* trigonal Au1 Ba2 Mg1 (space group P3m1, no. 156): WC (remark: doubtful) average vF 2.610 10⁵ m/s
* cubic Al1 Nb1 O4 (space group F-43m, no. 216): DFT-PBEsol bulk modulus 96 GPa
* MgIn2HfO6 (space group R3): DFT-r2SCAN harmonic mean of the directional hole effective masses 2.607 m₀, maximum zone-centre phonon frequency ω_max of the modelled cell 669.4 1/cm
* CdSnZn2Te4 (space group I-4), +1.5% uniaxial strain along [001]: evGW@r²SCAN calculated electronic band gap 1.21 eV
* MgZn2Se3 (space group P3m1): rSCAN electron effective mass 0.15 m₀
* orthorhombic C3 Ge1 Pb3 Sn1 (space group Amm2, no. 38): DFT (LDA) calculated electronic band gap 0.00 eV
* triclinic B2 S6 Si1 Sr1 (space group P1, no. 1): DFT-r2SCAN (remark: doubtful) harmonic mean of the directional hole effective masses 1.631 m₀
* orthorhombic Bi1 Ge1 Lu1 (space group Cmcm, no. 63): r²SCAN-L DOS near EF (about ±0.2 eV) 0.375 states/eV per atom
* monoclinic Ba1 Ge4 P4 Sr1 (space group P2/m, no. 10): rVV10 E_f -0.45 eV atom⁻¹
* tetragonal Cd1 Na2 O1 Te1 (space group P4/mmm, no. 123): SevenNet-0 (machine-learned potential) lowest zone-center optical phonon frequency (negative if imaginary) -50.09 1/cm
* Ba2RhPd (space group R3m): DFT-r2SCAN lowest zone-center optical phonon frequency (negative if imaginary) 48.06 1/cm
* La2NiZn (space group Amm2), at 4.5 GPa: OFR2 cell volume per atom 22.4 Å³/atom
* cubic Cd1 F6 Na2 (space group Fm-3m, no. 225): WC cell volume per atom 14.2 Å³/atom
* tetragonal At2 Hg1 (space group P4_2/nmc, no. 137): r²SCAN+D3(BJ) harmonic mean of the directional hole effective masses 0.265 m₀
* triclinic Ag1 Au1 Bi6 Sn4 (space group P1, no. 1): DFT (LDA) DOS near EF (about ±0.4 eV) 0.261 states/eV per atom
* monoclinic GeAs: optB88-vdW cell volume per atom 24.7 Å³/atom
* tetragonal Mg1 Rh2 Ta1 (space group P4/mmm, no. 123): DFT-r2SCAN E_f -0.59 eV atom⁻¹
* orthorhombic Ga1 In4 Sb5 (space group Imm2, no. 44): DFT-HSE06 calculated min. direct gap 0.284 eV; vs observed: Ga0.2In0.8Sb (alloy, F-43m): band gap 0.23 eV (polycrystal, 300 K, electrical and optical)
* rhombohedral Al2 Ga3 P2 Sb3 (space group R3m, no. 160), biaxial ε∥ = +0.5%, (0001) plane: DFT-PBEsol calculated min. direct gap 0.190 eV
* CdLa2 (space group Cmcm): DFT-r2SCAN E_f -0.26 eV atom⁻¹
* Sn4Si3C (space group P3m1), +0.75% biaxial strain in the (0001) plane: DFT-r2SCAN DOS near EF (about ±0.2 eV) 0.083 states/eV per atom, total energy per atom referenced to zero strain 1.341 meV/atom, direction-averaged in-plane stress σip (positive for tension) 1.155 GPa
* GaAl2P3 (space group I-4m2), at 1 GPa: DFT-PBEsol cell volume per atom 20.1 Å³/atom
* orthorhombic O1 Pb1 (space group Pnma, no. 62), biaxial ε∥ = -3%, (100) plane: DFT-HSE06 calculated min. direct gap 2.619 eV; vs observed: unstrained O1 Pb1 (P4/nmm): smallest direct gap 2.84 eV (300 K, optical absorption)
* tetragonal B1 Ca1 Ni3 (space group P4mm, no. 99): SevenNet-l3i5 (machine-learned potential) E_f -0.27 eV atom⁻¹
* orthorhombic Cu1 Ir1 N2 Sr2 (space group Pmmm, no. 47): DFT-HSE06 lowest zone-center optical phonon frequency (negative if imaginary) 68.59 1/cm
* rhombohedral Cd4 Hg1 S1 Se4 (space group R3m, no. 160), biaxial ε∥ = +1.6%, (0001) plane: r²SCAN+D4+SOC cell volume per atom 28.3 Å³/atom
* rhombohedral I1 Li2 O6 Y1 (space group R-3, no. 148): SevenNet-0+D3(BJ) (machine-learned potential) cell volume per atom 11.7 Å³/atom
* cubic Cu1 Te4 Zn3 (space group P-43m, no. 215), +2% (110) biaxial strain, out-of-plane dimension fixed: DFT-PBEsol (remark: without LO-TO splitting) highest optical phonon frequency at Γ 175 1/cm
* tetragonal Al2 P4 Si1 Zn1 (space group I-42m, no. 121): B3LYP+SOC (remark: without LO-TO splitting) highest optical phonon frequency at Γ 466 1/cm
* Sr2BaCaMg2P2As2 (space group Cm): r²SCAN+D3(BJ) electron effective mass 0.40 m₀
* cubic P4 Sn3 (space group P-43m, no. 215): PBEsol on HSE06 bands+SOC isotropically averaged electron mobility μe at 300 K 210.2 cm2/V·s, direction-averaged hole drift mobility at 300 K 55.37 cm2/V·s
* BaRhSiO6 (space group P312): DFT-HSE06 lowest zone-center optical phonon frequency (negative if imaginary) 91.17 1/cm